DFT results

vdW-DF3-opt2 predicts that α-SrSiO3 [C2/c] has a computed minimum direct band gap of 4.60 eV.

B3LYP gives A-type Pr2O3 [P-3m1] (remark: 4f levels left out) a computed minimum direct band gap of 5.94 eV.

PBE+D3 gives LiSrAlF6 (LiSAF) a computed minimum direct band gap of 7.50 eV. Experimentally, it has an optical gap of 10.4 eV (optical absorption edge).

HSE06+D3 predicts that Ho-211 (BaHo2CuO5) (remark: 4f levels left out) has a computed minimum direct band gap of 3.80 eV.

HISS gives zinc-blende BSb (geometry optimized with r2SCAN) a computed minimum direct band gap of 3.94 eV.

PBE0 predicts that titanite (CaTiSiO5) [C2/c] has a computed minimum direct band gap of 5.60 eV.

an optimally tuned hybrid predicts that O11 Pr2 Te4 [C2/c] (geometry optimized with r2SCAN) (remark: 4f levels left out) has a computed minimum direct band gap of 5.46 eV.

PBE0 gives LaFeO3 perovskite [Pnma] a computed minimum direct band gap of 4.40 eV.

revPBE gives Ge1 Li2 Pb1 S4 [I-42m] a computed minimum direct band gap of 2.30 eV.

r2SCANh gives stibnite Sb2S3 [Pnma] (at the r2SCAN+rVV10 geometry) a computed minimum direct band gap of 2.04 eV. Measurements on it find a smallest direct gap of 1.72 eV (single crystal, direct, optical absorption).

B3LYP predicts that Ce1 Cl1 O4 W1 [Pc] (DFT+U geometry obtained with the r2SCAN functional) has a computed minimum direct band gap of 3.02 eV.

HSE06 gives rock-salt KH a computed minimum direct band gap of 4.49 eV.

r2SCAN predicts that Ba1 Na1 O9 P3 [P2_12_12_1] has a computed minimum direct band gap of 6.32 eV.

revPBE+D3 gives In1 P1 a computed minimum direct band gap of 0.79 eV. Measurements on it find a band gap of 1.3 eV (p-type).

QSGW gives orthorhombic LiGaSe2 (geometry optimized with r2SCAN) a computed minimum direct band gap of 4.33 eV. In the lab, it shows a band gap of 3.34 eV (single crystal, 298 K).

HSEsol predicts that thorianite (ThO2) has a computed minimum direct band gap of 6.15 eV. As measured, it has a band gap of 5.75 eV.

revPBE gives SrHfO3 [Pnma] a computed minimum direct band gap of 4.24 eV. In experiments on SrHfO3 (Pnma), the band gap is 6.1 eV (film, spectroscopic ellipsometry).

G₀W₀@r2SCAN predicts that In2 O4 Sr1 [Pnma] (geometry optimized with r2SCAN) has a computed minimum direct band gap of 3.92 eV. In experiments on it, the band gap is 3.6 eV (tunnel structure).

r2SCAN0 predicts that In2 Li2 Se6 Si1 [Cc] has a computed minimum direct band gap of 3.48 eV. Experimentally, In2 Li2 Se6 Si1 (Cc) has a band gap of 2.54 eV (powder).

TASK gives K2NiF4-type Ba2ZrS4 (at the r2SCAN+rVV10 geometry) a computed minimum direct band gap of 1.45 eV.

vdW-DF3-opt2 gives Cs1 O6 Sc1 Se2 [Pnma] a computed minimum direct band gap of 4.22 eV. As measured, it has an optical gap of 5.2 eV (298 K, UV-vis diffuse reflectance).

PBE0 gives Li2SO4·H2O [P2_1] (geometry optimized with r2SCAN) a computed minimum direct band gap of 8.47 eV.

PBE0 gives zinc-blende BN a computed minimum direct band gap of 11.41 eV. In the lab, BN (hexagonal (layered), P63/mmc) shows a smallest direct gap of 6.42 eV (film, 300 K, photocurrent excitation spectroscopy).

r2SCAN+rVV10 predicts that Ca2 Cu1 O3 [Immm] has a computed minimum direct band gap of 1.35 eV.

r2SCANh predicts that Cs2TeI6 [Fm-3m] (on the r2SCAN+rVV10 structure) has a computed minimum direct band gap of 2.21 eV.

B3LYP predicts that α-NiS [P6_3/mmc] has a computed minimum direct band gap of 2.52 eV.

LDA predicts that N2 O6 Sr1 [Pa-3] has a computed minimum direct band gap of 3.88 eV.

B3LYP predicts that orthorhombic SiP [Cmc2_1] (remark: it relaxed far from the starting structure) has a computed minimum direct band gap of 3.07 eV. In experiments on SiP (Cmc21), the band gap is 1.71 eV.

HISS gives BaMnO3 [P63mc] (on the r2SCAN+U structure) a computed minimum direct band gap of 4.56 eV.

r2SCANh gives tetragonal AgInSe2 (at the r2SCAN+rVV10 geometry) a computed minimum direct band gap of 0.94 eV. Experiment gives AgInSe2 (I-42d) a band gap of 1.24 eV (chalcopyrite).

G₀W₀@PBE predicts that Na2Ta4O11 [R-3c] (on the r2SCAN structure) has a computed minimum direct band gap of 5.29 eV. Experimentally, Na2Ta4O11 (R-3c) has a smallest direct gap of 4.5 eV (powder, UV-vis diffuse reflectance).

HSEsol predicts that Cs2AgSbCl6 double perovskite [Fm-3m] has a computed minimum direct band gap of 3.18 eV.